Rb4BiH (space group Cmcm, no. 63) by r²SCAN+rVV10 → mean atomic volume 39.4 Å3/atom
Ca5Sn2P6 (space group Pbam, no. 55) by r2SCAN → mean atomic volume 23.9 Å3/atom
C18H15N3O (space group P2_1, no. 4) by r²SCAN+rVV10 → mean atomic volume 9.4 Å3/atom
YMgRhCu (space group F-43m, no. 216) by r2SCAN → mean atomic volume 17.9 Å3/atom
CoGeON (space group P4/mmm, no. 123) by r2SCAN → mean atomic volume 9.8 Å3/atom
La3Cu9In2 (space group Immm, no. 71) by r2SCAN → mean atomic volume 18.3 Å3/atom
Tl2HgNp3O12 (space group C2/m, no. 12) by r2SCAN → mean atomic volume 17.9 Å3/atom
SrRhGa (space group P4/nmm) by r2SCAN → mean atomic volume 23.9 Å3/atom
Fe7Ti5O18 (space group P1, no. 1) by r²SCAN+U → mean atomic volume 10.5 Å3/atom
LaMgPtGe2 (space group I-4m2) by r2SCAN → mean atomic volume 20.0 Å3/atom
Cs5CuPoO2 (space group P4/mmm, no. 123) by r²SCAN+rVV10 → mean atomic volume 37.3 Å3/atom
Sc2Hf3Zr2 (space group C2/m, no. 12) by r2SCAN → mean atomic volume 23.0 Å3/atom
CuInGa4Te8 (space group P-42m, no. 111) by r²SCAN+rVV10 → mean atomic volume 30.5 Å3/atom
RbGdCdS3 (space group Cmcm, no. 63) by r²SCAN+rVV10 → mean atomic volume 27.0 Å3/atom
AgGeCl3 (space group R3c, no. 161) by r²SCAN+rVV10 → mean atomic volume 26.5 Å3/atom
BaMn2O4 (space group P2_1/m, no. 11) by r²SCAN+U → mean atomic volume 13.9 Å3/atom
Ca2RhSbO6 (space group P2_1/c, no. 14) by r2SCAN → mean atomic volume 11.7 Å3/atom
C6H4BClF3NO2 (space group C2/c, no. 15) by r²SCAN+rVV10 → mean atomic volume 11.3 Å3/atom [experimental value: volume = 12.17 Å³/atom (120 K, diffraction)]
Fe3Rh (space group Immm, no. 71) by r2SCAN → mean atomic volume 12.6 Å3/atom
KCdSeF (space group P6_3mc, no. 186) by r²SCAN+rVV10 → mean atomic volume 24.7 Å3/atom
Ta2FePdSn2 (space group I-42d, no. 122) by r2SCAN → mean atomic volume 18.6 Å3/atom
Mn3Pt12In (space group P4/mmm, no. 123) by r2SCAN → mean atomic volume 15.2 Å3/atom
Ag2CuNiO4 (space group P2/m) by r²SCAN+U → mean atomic volume 11.6 Å3/atom
Ti2NiGa (space group P4/mmm, no. 123) by r2SCAN → mean atomic volume 14.4 Å3/atom